Rb2AuF (Cmcm, orthorhombic)
functional: CAM-B3LYP
theoretical smallest direct gap: 3.042 eV

HgV2O6 (Amm2, orthorhombic)
functional: DFT (PBEsol)
average electron effective mass: 1.07 m_e

La2NiZn (Amm2), -1.5% biaxial strain in the (001) plane
functional: HSE06 hybrid DFT
volume per atom: 25.9 Å3/atom

ScAl2CNO (R-3m, rhombohedral)
functional: HSE06 hybrid DFT
theoretical band-gap energy: 1.10 eV

TaIr (P4/mmm, tetragonal)
functional: SCAN
ΔH_f: -0.73 eV per atom

LiHfPdGa (F-43m, cubic)
functional: r2SCAN meta-GGA
harmonic mean of the directional hole effective masses: 0.517 m_e

MgTlO6I (P312, trigonal), at 8 gigapascals
functional: DFT-LDA
lowest optical phonon frequency at Γ (imaginary shown as negative): 80.27 cm-1

fluorite CdF2 (Fm-3m, cubic)
functional: PET-OMAD-S (machine-learned potential)
G_VRH: 28.43 GPa
VRH-averaged elastic modulus E: 78.27 GPa
elastic constant C11: 175.2 GPa
elastic constant C12: 71.22 GPa
elastic constant C44: 18.52 GPa
Poisson's ratio (Hill): 0.377
experiment: shear modulus 33 GPa, C11 184 GPa (fluorite, single crystal, 295 K), C12 66.7 GPa, C44 21.8 GPa (cubic), Poisson's ratio 0.358 (fluorite, 295 K, Hill average of single-crystal constants, ultrasonic pulse)

HgF2 (Pnma, orthorhombic)
functional: r2SCAN+SOC
volume per atom: 12.9 Å3/atom
experiment: HgF2 (Fm-3m): volume 14.17 Å³/atom (diffraction)

Cu4Ni2Sn3Sb3 (R32, rhombohedral), ε_biax = +2% in the (11-20) plane
functional: PET-OMat-S (machine-learned potential)
remark: without LO-TO splitting
highest Γ-point phonon frequency: 213 cm-1

Pd2AuIn3 (P-3m1, trigonal)
functional: HSE06 hybrid DFT
ΔH_f: -0.52 eV per atom

ordered PbS0.25Se0.5Te0.25 (R3m, rhombohedral), at 2 gigapascals
functional: r2SCAN meta-GGA
volume per atom: 28.9 Å3/atom